Computed values

At the vdW-DF2 level, NbSn2 (P6422) shows a theoretical bandgap of 0.00 eV. In experiments on NbSn2 (Fddd), the band gap is 0 eV (a metal, no gap).
According to DFT-PBEsol, Mg₂Cd₃Se₃Te₂ (R3m) (-4.5% (101̄0) biaxial strain) has a strain-induced change in total energy of 24.73 meV per atom and an avg. in-plane stress (+ = tension) of -2.844 GPa.
According to TASK, Rb₂LiAuH₆ (I4/mmm) has a theoretical bandgap of 3.38 eV.
At the r2SCAN+D3(BJ) level, C20H8N2S4 (P21) (at 1.5 GPa) (remark: doubtful) shows a hole effective mass mh* harmonically averaged over directions of 1.692 m_0.
According to rMS-RPBEl, Pb₂FeTaO₆ (P4/mmm) (remark: not the ground state) has a 589 nm reflectivity of 25.64 %, an optical constant n at 589 nm of 3.048, an imaginary part of the refractive index at 589 nm of 0.106, an optical constant n at 193 nm of 1.952 and an imaginary part of the refractive index at 193 nm of 1.905.
According to PET-OMat-S (machine-learned potential), Nb₃Au (P4/nmm) has an E_form of -0.09 eV atom⁻¹.
According to DFT-PBEsol, Li3TeS3F (R3m) has a mass density of 2.707 g/cm3, an average nearest-neighbor distance of 2.094 Å, a cell parameter a of 7.236 Å, a unit-cell edge length c of 10.70 Å and a mean distance between the lithium site and the 4 closest atoms of 2.308 Å.
According to WC, MoRh₈ (I4/mmm) has a DOS within ~0.2 eV of EF of 1.010 states/eV per atom.